## alpha-scandium
MACE-MPA-0 (machine-learned potential) results
average volume per atom: 24.3 Å³ per atom
experiment: volume = 24.81 Å³/atom (diffraction)

## C2Hf5N3 [R-3m], biaxially strained by -2.4% in the (0001) plane
MACE-MPA-0 (machine-learned potential) results
average volume per atom: 11.6 Å³ per atom

## Ba3O9SnTi2 [P4/mmm]
rigid-ion Morse (force field) results
average volume per atom: 13.2 Å³ per atom

## HfO6Pb2Zr [Pmm2]
r²SCAN results
average volume per atom: 14.4 Å³ per atom

## MgCdTe2 [P4/mmm]
GGA-PBEsol results
average volume per atom: 26.9 Å³ per atom

## Si8TaW2Zr [C222]
GGA-PBE results
average volume per atom: 14.7 Å³ per atom

## BC8 germanium
rev-vdW-DF2 results
average volume per atom: 22.5 Å³ per atom
experiment: Ge (Fd-3m): volume = 22.63 Å³/atom (diffraction)

## Pb2ZrNbO6 [P4/mmm]
GGA-PBE results
average volume per atom: 14.1 Å³ per atom

## BGaP2 [P3m1], uniaxial strain ∥ [0001]: -1%
SCAN results
average volume per atom: 15.8 Å³ per atom

## D022 Ni3V
PET-OMat-S (machine-learned potential) results
average volume per atom: 11.2 Å³ per atom
experiment: volume = 11.14 Å³/atom (diffraction)

## ZrHf3Si4 [Pm], -1.2% biaxial strain in the (001) plane
GGA-PBE results
average volume per atom: 17.1 Å³ per atom

## N3TiZr2 [P-3m1]
GGA-PBE results
average volume per atom: 11.3 Å³ per atom

## titanium(II) selenide [Pnma], uniaxial strain ∥ [100]: +0.8%
SevenNet-0 (machine-learned potential) results
average volume per atom: 17.6 Å³ per atom
experiment: unstrained TiSe (Pnma): volume = 17.56 Å³/atom (diffraction)

## O3TiV [R-3]
MACE-MPA-0 (machine-learned potential) results
remark: not the ground state
average volume per atom: 10.9 Å³ per atom

## C3Ta2W [C2/m], biaxially strained by -1% in the (001) plane
PET-OMAD-S (machine-learned potential) results
average volume per atom: 10.6 Å³ per atom

## O2PdSr [P4/mmm]
GGA-PBEsol results
average volume per atom: 13.9 Å³ per atom

## CdGa2O6Zn2 [R3m]
GGA-PBEsol results
average volume per atom: 11.8 Å³ per atom

## BaO2Sn [P4mm]
PET-OMat-S (machine-learned potential) results
average volume per atom: 19.4 Å³ per atom

## Al2GaInO6 [Cm], biaxially strained by +1% in the (001) plane
LDA results
average volume per atom: 10.2 Å³ per atom

## Fe2CoPdB2 [Cm]
SevenNet-0 (machine-learned potential) results
average volume per atom: 9.9 Å³ per atom

## GeSbScTe4 [Cmme]
revPBE results
average volume per atom: 32.3 Å³ per atom

## CoS3Sn [R3c], in the ferromagnetic phase
GGA-PBE results
average volume per atom: 18.4 Å³ per atom

## scandium sesquioxide [R-3c]
PET-MAD-S 1.6 (machine-learned potential) results
average volume per atom: 11.7 Å³ per atom
experiment: Sc2O3 (Ia-3): volume = 11.80 Å³/atom (diffraction)

## cubic cesium triiodogermanate [Pm-3m]
AM05 results
average volume per atom: 41.8 Å³ per atom
experiment: CsGeI3 (R3m): volume = 42.79 Å³/atom (293 K, diffraction)

## FeGeNaO4 [P213]
PBE+U results
average volume per atom: 16.9 Å³ per atom

## ordered Hf0.25Zr0.75Se2 [P-43m], external pressure of 1 GPa
MACE-MPA-0 (machine-learned potential) results
average volume per atom: 24.0 Å³ per atom

## Ga3In5Se5Te3 [Cm], uniaxial strain ∥ [010]: -3%
SevenNet-l3i5+D3(BJ) (machine-learned potential) results
average volume per atom: 29.7 Å³ per atom

## 27R-carborundum, biaxially strained by +3% in the (0001) plane
Tersoff (force field) results
average volume per atom: 10.3 Å³ per atom
experiment: unstrained SiC (27-layer polytype, R3m): volume = 10.34 Å³/atom (diffraction)

## ordered Mg0.5Zn0.5O [P3m1]
GGA-PBEsol results
average volume per atom: 11.9 Å³ per atom

## Ge2NiZnZr2 [Immm], biaxially strained by -0.8% in the (010) plane
GGA-PBEsol results
average volume per atom: 15.9 Å³ per atom

## Ti2MoNi [Fm-3m]
PET-OMAD-S (machine-learned potential) results
average volume per atom: 14.0 Å³ per atom

## RuPdNi2Si8 [P4/mmm]
GGA-PBE results
average volume per atom: 14.5 Å³ per atom